α-Mg by DFT (PBE) → V/N 22.9 A^3/atom; vs measured: volume 23.24 Å³/atom (diffraction)
Hf3SnO8 (I-42m) by SevenNet-l3i5 (machine-learned potential) → V/N 11.5 A^3/atom